According to HSE06 hybrid DFT, LaYSb in P4/nmm has a volume of 31.2 Å³ per atom.
According to MS1, trigonal K1 Sc1 Se2 in #164 has a volume of 27.0 Å³ per atom.
At the r2SCAN meta-GGA level, cubic In1 Rh1 Ru1 Ti1 in #216 shows a volume of 15.4 Å³ per atom.
At the GGA-PBEsol level, monoclinic Ga2 In3 Sn2 in #12 shows a volume of 23.7 Å³ per atom.
According to GGA-PBEsol, rhombohedral Al4 Rh3 in #166 has a volume of 14.5 Å³ per atom.
At the r2SCAN+D3(BJ)-ATM level, hexagonal Bi1 Ca1 Cu1 in #189 shows a volume of 23.2 Å³ per atom.
At the HSE06 hybrid DFT level, tetragonal Br5 In1 K4 in #87 shows a volume of 37.2 Å³ per atom.
At the r2SCAN meta-GGA level, tetragonal Mo3 Ta8 V1 in #107 shows a volume of 17.0 Å³ per atom.
At the r2SCAN meta-GGA level, monoclinic Al5 Cu1 Ni1 Ru3 in #6 shows a volume of 12.9 Å³ per atom.
At the MACE-MPA-0 (machine-learned potential) level, tetragonal Mo4 Ni1 Ta5 in #123 shows a volume of 16.5 Å³ per atom.
According to SevenNet-0 (machine-learned potential), Rb2PdO2 in Immm has a volume of 19.2 Å³ per atom.
According to PBEsol+D3(BJ), tetragonal Be1 Na1 P1 in #129 has a volume of 14.8 Å³ per atom.
At the PET-OMAD-S (machine-learned potential) level, monoclinic Bi1 In6 S12 Sb1 in #6 shows a volume of 22.8 Å³ per atom.
At the GGA-PBEsol level, orthorhombic Au2 Cu1 Te4 Zr1 in #42 shows a volume of 29.5 Å³ per atom.
At the HSE06 hybrid DFT level, orthorhombic Cu1 Hf5 Te2 Ti1 in #38 shows a volume of 20.3 Å³ per atom.
At the r2SCAN meta-GGA level, Cs2ZnCl4F in P4/mmm shows a volume of 31.2 Å³ per atom.
At the r2SCAN meta-GGA level, orthorhombic Co7 Pt1 in #71 shows a volume of 11.6 Å³ per atom.
At the MEAM (force field) level, hexagonal Fe2 Mn1 Ni1 in #187 shows a volume of 11.7 Å³ per atom.
At the GGA-PBEsol level, trigonal Br6 Cs1 Pb1 Tl1 in #149 shows a volume of 42.3 Å³ per atom.
According to r2SCAN meta-GGA, tetragonal Ag3 La4 Sn1 in #139 has a volume of 28.7 Å³ per atom.
At the AM05 level, tetragonal ordered Ga2GeSe0.5S0.5 in #82 shows a volume of 22.9 Å³ per atom.
At the MACE-MPA-0 (machine-learned potential) level, orthorhombic B1 Co1 Fe1 in #46 shows a volume of 8.8 Å³ per atom.
According to r2SCAN meta-GGA, monoclinic Ag7 Cu2 in #12 has a volume of 16.0 Å³ per atom.
At the r2SCAN meta-GGA level, monoclinic ordered Li3Ta0.5Nb0.5O4 in #6 shows a volume of 11.1 Å³ per atom.
At the GGA-PBEsol level, LaPbSbO6 in P312 shows a volume of 14.8 Å³ per atom.
At the HSE06 hybrid DFT level, Zr2SiGeO8 in I-4m2 shows a volume of 11.3 Å³ per atom.
At the PET-OMat-S (machine-learned potential) level, ZrTiAg in P4/nmm shows a volume of 19.4 Å³ per atom.
At the SevenNet-l3i5 (machine-learned potential) level, triclinic Mg3 O1 Sn2 Sr3 in #1 shows a volume of 27.1 Å³ per atom.
Experiment gives Hg1 O2 Rb2 (I4/mmm) a volume of 24.39 Å³/atom (diffraction). According to MACE-MPA-0 (machine-learned potential), tetragonal Hg1 O2 Rb2 in #139 has a volume of 25.7 Å³ per atom.
At the r2SCAN meta-GGA level, trigonal Au1 Cu2 Sn3 in #164 shows a volume of 20.0 Å³ per atom.
At the r2SCAN+D3(BJ) level, monoclinic ordered CaRhSn0.5Si0.5N in #11 shows a volume of 17.0 Å³ per atom.
When Ag1 In1 S2 (Pna21) is measured, the volume is 24.22 Å³/atom (diffraction). At the GGA-PBEsol level, orthorhombic Ag1 In1 S2 in #33 shows a volume of 23.9 Å³ per atom.